DFT results

We ran PET-OMat-S (machine-learned potential) on AlScTa2O8 (space group P2, monoclinic) (external pressure of 8 GPa) and found that its cell volume per atom is 10.7 Å^3/atom.
We ran PET-OMat-S (machine-learned potential) on Sr2MgIrO6 (space group Fm-3m) and found that its cell volume per atom is 12.7 Å^3/atom.
When ordered Ga0.5Al0.5As0.5Sb0.5 (space group R3m, rhombohedral) (external pressure of 2 GPa) is calculated with PET-MAD-S 1.6 (machine-learned potential), the cell volume per atom is 25.0 Å^3/atom.
We ran DFT (PBE) on silicon-I and found that its cell volume per atom is 20.4 Å^3/atom. In the lab, it shows a volume of 20.02 Å³/atom (298 K, diffraction).
When ordered PbS0.2Te0.8 (space group I4/mmm, tetragonal) ((001) plane strained biaxially by -1%) is calculated with DFT (PBEsol), the cell volume per atom is 31.4 Å^3/atom.
When Zr6TiTe2 (space group P-62m, hexagonal) is calculated with MACE-MPA-0 (machine-learned potential), the cell volume per atom is 21.9 Å^3/atom.
We ran PBE+D3(BJ) on SnCdO2 (space group P4mm, tetragonal) and found that its cell volume per atom is 17.0 Å^3/atom.
We ran GFN1-xTB (tight binding) on WSSe (space group P-3m1, trigonal) (under uniaxial strain of -1.5% in the [11-20] direction) and found that its cell volume per atom is 17.8 Å^3/atom.
When ordered In0.4Ga0.6Sb0.2As0.8 (space group R3m, rhombohedral) is calculated with PET-MAD-S 1.6 (machine-learned potential), the cell volume per atom is 26.3 Å^3/atom.
When SiGe (space group Pm) (+2% biaxial strain in the (001) plane) is calculated with DFT (PBE), the cell volume per atom is 22.8 Å^3/atom.
When Sn2WSiO8 (space group R3m) is calculated with r2SCAN meta-GGA, the cell volume per atom is 26.5 Å^3/atom.
When GeSi3O8 (space group C2) (-1% uniaxial strain along [001]) is calculated with PET-OMAD-S (machine-learned potential), the cell volume per atom is 14.6 Å^3/atom.
We ran DFT (PBEsol) on ordered PbZr0.5Hf0.5O3 (space group R3m, rhombohedral) and found that its cell volume per atom is 14.3 Å^3/atom.
We ran EAM (force field) on Co5PdNi4 (space group P3m1, trigonal) ((0001) plane strained biaxially by -0.75%) and found that its cell volume per atom is 11.4 Å^3/atom.
When CaMgOS (space group Cm) is calculated with BLYP (remark: doubtful: the cells may differ in a second way, such as a distortion that only some of them made, so their differences needn't come from the stated change), the cell volume per atom is 20.0 Å^3/atom.
We ran DFT (PBE) on ordered Si0.5Sn0.5 (space group Amm2, orthorhombic) and found that its cell volume per atom is 27.9 Å^3/atom.